How well do first-principles methods describe Gd2Zr2O7 (Fd-3m)?

### Curie-Weiss temperature
| source | value | notes |
|---|---|---|
| r²SCAN | -13 K | calculated |
| experiment | -7.7 K | - |

### Static dielectric constant
| source | value | notes |
|---|---|---|
| r2SCAN and HSE06 | 39.2 | calculated |
| r2SCAN, with HSE06's ε∞ | 39.2 | calculated |
| experiment | 33 | pyrochlore |

### Bulk modulus
| source | value | notes |
|---|---|---|
| r²SCAN | 177 GPa | calculated |
| experiment | 156 GPa | powder |
| experiment | 178 GPa | pyrochlore |
| experiment | 174 GPa | ultrasonic pulse-echo |